Computed values

| Compound | Symmetry | System | experiment | Method | Remark | Result |
|---|---|---|---|---|---|---|
| wurtzite ZnTe | P6$_{3}$mc, no. 186 | (10-10) biaxial strain, ε = +1.5% | - | bond-order (force field) | - | energy difference ΔE with respect to the unstrained lattice 3.359 meV per atom; direction-averaged in-plane stress σ$_{ip}$ (positive for tension) 1.269 GPa |
| chalcopyrite-type SnZnSb$_{2}$ | - | (001) biaxial strain, ε = +3.6% | unstrained SnZnSb2 (I-42d): band gap 0.4 eV | PBEsol | - | computed band-gap energy 0.00 eV |
| FeSi-type RuGe | - | ε_[001] = -2%, uniaxial | unstrained RuGe (B20 cubic, P213): band gap 0.15 eV (ceramic, electrical resistivity) | HSE06 | doubtful | computed direct band gap 0.584 eV |
| Fr$_{3}$AtI$_{2}$Br$_{3}$Cl$_{3}$ | Cm, no. 8 | - | - | r²SCAN+D3(BJ)-ATM | - | relative permittivity ε$_{r}$ (electronic contribution, averaged over directions) 3.406; isotropically averaged refractive index n(λ → ∞) 1.845 |